Q: What does DFT (r2SCAN) give for Hf5ZrN3 (001) (C2/m)?
A: The work function Φ is 4.04 eV.

Q: What does DFT (PBEsol) give for LaPt2Al2 (201) (P4/nmm)?
A: The work function Φ is 3.70 eV.

Task: estimate the DFT (r2SCAN) result for Ti2Be2Ga (041) (Cmmm).
Answer: work function Φ 4.27 eV

Q: What does DFT (r2SCAN) give for Y3Zn4Si4 (110) (Immm)?
A: The work function Φ is 4.12 eV.

Task: estimate the DFT (r2SCAN) result for Y2Ir3Si5 (011) (Ibam).
Answer: work function Φ 4.23 eV

Q: What does DFT (r2SCAN) give for TiAg3 (100) (Pmmn)?
A: The work function Φ is 4.22 eV.

Q: What does DFT (r2SCAN) give for Ag3Sb (021) (Pmmn)?
A: The work function Φ is 4.48 eV.

Q: What does DFT (PBEsol) give for the (011) surface of Th5AsSe4 (Immm)?
A: The work function Φ is 3.16 eV.

Q: What does DFT (r2SCAN) give for Na3Li (011) (Immm)?
A: The work function Φ is 2.63 eV.

Q: What does DFT (r2SCAN) give for the (01-15) surface of Gd (R-3m)?
A: The work function Φ is 3.38 eV.
In experiments on Gd (P63/mmc), the work function is 3.1 eV.

Task: estimate the DFT (r2SCAN) result for the (061) surface of Hf2CuGe4 (Cmcm).
Answer: work function Φ 4.58 eV

Task: estimate the DFT (r2SCAN) result for L21 Co2TiAl (331).
Answer: work function Φ 4.01 eV